[r²SCAN] CuO32Sn3Zr12 in I-43m, #217: total magnetic moment per atom = 0.0 μ_B/atom
[r²SCAN] CsN2Ta in I-42d, #122: ΔE_f = -1.1 eV per atom
[r²SCAN] Cd2In2O5 in Ima2, #46: ΔE_f = -1.5 eV per atom
[r²SCAN] ordered Cd0.75Zn0.25S in P-43m, #215, (211) face: surface energy σ = 0.7 J/m^2
[r²SCAN] La2Ir in I4/m: volume per atom = 39 Å³/atom
[r²SCAN] AlNi6Si in P4/mmm, #123: rigidity modulus = 112 GPa, tensile modulus = 288 GPa
[r2SCAN+DMFT at 600 K with a fixed double counting] D019 Co3Pt, double counting: fixed, kelvin: 600: magnetic-ion share of the DMFT DOS at the gap edge where that share is smaller (0 if gapless or if a wide band sets the gap) = 0.00 %
[r²SCAN] cerium(IV) silicate in I41/amd, #141: ΔE_f = -3.3 eV per atom [measured: formation enthalpy -1972 kJ/mol, or -3.406 eV/atom (powder, 298 K, oxide melt solution calorimetry)]